First-principles data

Within r2SCAN meta-GGA, HfZr3O8 in P-1 is found to have a volume of 12 Å³/atom. Within r2SCAN meta-GGA, SnMn7N2 in P4/mmm, no. 123 is found to have a volume of 13 Å³/atom. CoFe3B4 in Pm, no. 6 was studied in r2SCAN meta-GGA, where its volume equals 8 Å³/atom. HgGe2Bi2 in I4/mmm was studied in r²SCAN+rVV10, where its volume equals 30 Å³/atom. CrGaO3 in R-3, no. 148 was studied in HSEsol, where its volume equals 9 Å³/atom. Within r²SCAN+rVV10, calciotantite (Ta4CaO11) is found to have a volume of 13 Å³/atom. In the lab, Ta4CaO11 (P6322) shows a volume of 12.84 Å³/atom (diffraction). Co2GeAs in P21/c, no. 14 was studied in DFT (PBEsol), where its volume equals 13 Å³/atom. Within r²SCAN+rVV10, Al2MgGeN4 in Pmn21, no. 31 is found to have a volume of 11 Å³/atom. Within r2SCAN meta-GGA, Os3ScB4 in Cmcm, no. 63 is found to have a volume of 11 Å³/atom. When it is measured, the volume is 10.68 Å³/atom (diffraction). Within r2SCAN meta-GGA, NiMg4Li3 in P4/mmm, no. 123 is found to have a volume of 19 Å³/atom. Within r2SCAN meta-GGA, Mn7InN2 in P4/mmm is found to have a volume of 13 Å³/atom. Within r2SCAN meta-GGA, TiSc in Pbcm, no. 57 is found to have a volume of 21 Å³/atom.